Calculated properties

r2SCAN run on TaAg3Al2 (#194) finished: V/N = 16.8 Å3/atom
PBEsol run on Ti3Pt (Pm-3n) finished: V/N = 15.4 Å3/atom; vs observed: volume 15.91 Å³/atom (diffraction)
PBEsol run on lanthanum zirconate pyrochlore finished: V/N = 14.0 Å3/atom; vs observed: volume 14.26 Å³/atom (diffraction)
PBE+U run on Mn3CdTeO8 (Fdd2) finished: V/N = 13.5 Å3/atom
PBEsol run on SrYAuS3 (#63) finished: V/N = 22.0 Å3/atom
PBEsol run on NaCl-type neptunium monophosphide finished: V/N = 21.0 Å3/atom
r2SCAN run on La4PtSe3 (#65), under uniaxial strain of +1% in the [010] direction finished: V/N = 28.8 Å3/atom
r2SCAN run on TiRh4Al5 (#123), (001) plane strained biaxially by -0.75% finished: V/N = 13.7 Å3/atom